Ti6RhNi5 (C2/m), (100) surface, 19.1 Å film; PBEsol; average nearest-neighbor distance: 2.493 Å; separation of the film's two opposite outermost atomic planes: 17.15 Å; minimum distance between any two atoms: 2.412 Å
(110) Cu<sub>2</sub>ScMg surface (Fm-3m, no. 225), 4.5 Å thin film; HSE06; work function φ: 3.48 eV
(100) Ga<sub>2</sub>AuPd<sub>2</sub> surface (P4/mbm, no. 127), 7.1 Å thin film; HSE03+SOC; work function φ: 4.64 eV
Ni<sub>3</sub>Pt<sub>2</sub>Co<sub>2</sub> (R3m, no. 160); PBEsol; computed electronic band gap: 0.00 eV
NiSiP<sub>2</sub> (P-4m2, no. 115), neutral Vac<sub>P</sub>, simulation box of 32 atoms; HSE06; electronic DOS in a window of about ±0.4 eV centered on the Fermi energy: 0.287 states/eV per atom
(110) alpha-PbO2-type TiO<sub>2</sub> surface, 3.5 Å thin film; r2SCAN; computed electronic band gap: 3.62 eV [experiment: TiO2 (Pbcn): optical gap 3.18 eV (nanostructure, roughly, taken as an indirect gap, at an unstated temperature, by EELS and diffuse reflectance, on a nanocrystalline powder)]
CdHg2SeTe2 (I-4m2), Sb substituting for Te, 1 in 10; N12; computed energy separation between the highest filled and lowest empty states: 0.000 eV
(11-20) Ni<sub>2</sub>PtCo<sub>3</sub> surface (P3m1, no. 156), 3.8 Å thin film; PBEsol; total magnetic moment per atom: 1.25 μ_B/atom
Pb<sub>3</sub>Zr<sub>5</sub>P (P6<sub>3</sub>/mcm, no. 193), Se<sub>P</sub>, on 1 of 4 sublattice sites; PBEsol; energy of substitution: 0.46 eV
BiSb<sub>3</sub>S<sub>6</sub> (P2<sub>1</sub>/m, no. 11), Hg<sub>Sb</sub> (site 1 of 3), on 1 of 12 sublattice sites; r2SCAN; lattice constant a: 11.60 Å; unit cell dimension b: 3.885 Å; unit-cell edge length c: 11.80 Å; mean dopant-site bond length (CN = 3): 2.469 Å; ΔV<sub>atom</sub>/V<sub>atom</sub>: 0.076 %
Ba4N4ClF (C2); optPBE-vdW (remark: doubtful: it includes the strain energy of another functional's geometry); ΔE<sub>mix</sub> vs. C2/c Ba<sub>2</sub>N<sub>2</sub>F and C2/c Ba<sub>2</sub>N<sub>2</sub>Cl: 20.66 meV atom⁻¹
ordered NbAs<sub>0.125</sub>P<sub>0.875</sub> (Amm2, no. 38); r2SCAN; lattice constant a: 3.347 Å; unit cell dimension b: 6.722 Å; unit-cell edge length c: 23.00 Å
TiSTe (P2/m, no. 10); revTPSS; electronic DOS in a window of about ±0.4 eV centered on the Fermi energy: 0.401 states/eV per atom
CsNaC2 (Pbcm), neutral H interstitial, 32-atom cell, from the pure elements; HSE06 (remark: doubtful: it includes the strain energy of another functional's geometry); E<sub>f</sub>: 1.67 eV
ordered Sn<sub>0.5</sub>Ge<sub>0.5</sub>Se<sub>0.25</sub>Te<sub>0.75</sub> (Cm, no. 8); PET-MAD-S 1.6 (machine-learned potential); bulk modulus B<sub>0</sub>: 26 GPa
(110) Sc<sub>8</sub>Y surface (I4/mmm, no. 139), 6.9 Å thin film; PBEsol; electronic DOS in a window of about ±0.2 eV centered on the Fermi energy: 2.756 states/eV per atom
(11-20) NiMnF<sub>6</sub> surface (R-3, no. 148), 7.4 Å thin film; PBEsol; total magnetic moment per atom: 0.65 μ_B/atom
AgPt<sub>3</sub>La<sub>2</sub>Ge<sub>4</sub> (P-4m2, no. 115), neutral Ge<sub>Pt</sub> (5-fold site), 30-atom simulation cell, with respect to the elemental phases; PBEsol; E<sub>f</sub>: 1.44 eV
Ni3RhAl8 (Pm-3m); MACE-MPA-0 (machine-learned potential); transverse wave speed c<sub>T</sub> in a polycrystalline solid: 3.225 km s⁻¹; θ<sub>D</sub> from the mean sound velocity: 428.8 K
Be2Hg2STe3 (Pmm2), neutral S-on-Te antisite (next to 2 Be), 32-atom cell; r2SCAN; maximum change in position of a host atom: 0.266 Å
ScHfNi (Pnma), (001) surface, 11.4 Å film; PBEsol; electronic DOS in a window of about ±0.2 eV centered on the Fermi energy: 0.993 states/eV per atom
TiV3 (P4/nmm), (100) surface, 6.0 Å film; PBEsol; electronic DOS in a window of about ±0.2 eV centered on the Fermi energy: 1.650 states/eV per atom
ordered Ba<sub>0.5</sub>Ca<sub>1.5</sub>AuO<sub>2</sub>Cl (Pm, no. 6); PBEsol; mean electronic dielectric constant ε<sub>∞</sub>: 4.175; n<sub>∞</sub> (orientational average): 2.043
ZrHf<sub>2</sub>O (Pnna, no. 52); HSE06; computed electronic band gap: 0.00 eV